S5SeSn3 (P3m1) by rVV10 => lowest zone-center optical phonon frequency (negative if imaginary) 23.33 cm-1
HfMgPd2 (Cmmm) by HSE => calculated VBM–CBM gap 0.00 eV
Zn2TeSe (Cm) by AM05 (remark: doubtful: it includes the strain energy of another functional's geometry) => formation energy from the elements -0.39 eV/atom
Ni2W (Immm) by GGA-PBEsol => atomic volume 12.0 Å³ per atom
GeK6PbSe6 (Cm) by GGA-PBEsol => bulk modulus B 17 GPa
silver plumbite (C2/c), +2.4% biaxial strain in the (010) plane by r²SCAN => atomic volume 17.9 Å³ per atom; vs measured: unstrained Ag2PbO2 (C2/c): volume 17.34 Å³/atom (diffraction)
P2Sc3Se (Immm) by PBEsol+U+SOC => density of electronic states g(E) within roughly 0.2 eV on either side of the Fermi level 0.287 states/eV per atom
CaTe2 (I4/mcm) by r²SCAN (remark: doubtful: differences from other cells or methods may come from unequal k-meshes, smearings or other settings) => direction-averaged CLTE at 300 K 18.75 ppm/°C, α⊥c(300 K) 11.45 ppm/°C, CTE ∥ c at 300 K 33.34 ppm/°C, macroscopic Grüneisen parameter at 300 K 1.674
As6Ge3MgZn2 (C2), on the lattice of Zn2CdGe3As6 by r²SCAN => calculated VBM–CBM gap 0.00 eV
Fe4GeSi3Y2 (Amm2), +2.4% biaxial strain in the (001) plane by HSE => calculated VBM–CBM gap 0.00 eV
PbTe2Zn (P3m1) by rVV10 => bulk modulus B 24 GPa
Al4As3Ga2P3 (Pmm2) by DFT-LDA => formation energy from the elements -0.47 eV/atom
PtNi2Si3 (P4/mmm) by GGA-PBEsol => bulk modulus B 195 GPa
CdMg3S3Se (Pmm2) by PBEsol+D3(BJ)-ATM (remark: without LO-TO splitting) => highest phonon wavenumber at q = 0 (without LO–TO splitting) 385 cm-1
ZrPtSn (F-43m), -3% uniaxial strain along [001] by BEEF-vdW (remark: without LO-TO splitting) => highest phonon wavenumber at q = 0 (without LO–TO splitting) 198 cm-1
Ti2CoAl8 (P4/mmm) by OFR2 => atomic volume 15.1 Å³ per atom
Cs2AuAs (Cmcm), +1.5% biaxial strain in the (001) plane by mBJ => calculated lowest direct band-gap energy E_dir 1.576 eV
BrF2K (P63/mmc) by GGA-PBEsol (remark: without LO-TO splitting) => highest phonon wavenumber at q = 0 (without LO–TO splitting) 511 cm-1
FeMoTi (Imma) by HSE => lowest zone-center optical phonon frequency (negative if imaginary) 85.21 cm-1
Ca3Sb2S4Te2 (R-3m), +0.75% biaxial strain in the (0001) plane by HSE06+D3(BJ) => atomic volume 25.0 Å³ per atom
Br6CaCs2Mn (P-3m1) by r²SCAN+rVV10 => hole conductivity effective mass (directional harmonic mean) 4.064 mₑ, largest local magnetic moment (spin contribution) 4.595 μ_B
zirconium germanate (Cmmm), +1.5% biaxial strain in the (001) plane by r²SCAN => energy difference ΔE with respect to the unstrained lattice 5.877 meV per atom, half-trace of the in-plane stress tensor (compression negative) 5.521 GPa
Ga2STe2 (Cm) by r²SCAN => total (electronic + ionic) dielectric constant 11.1
Cl6PtS2 (P-1), at 4 GPa by HSE06+D3(BJ) => atomic volume 21.1 Å³ per atom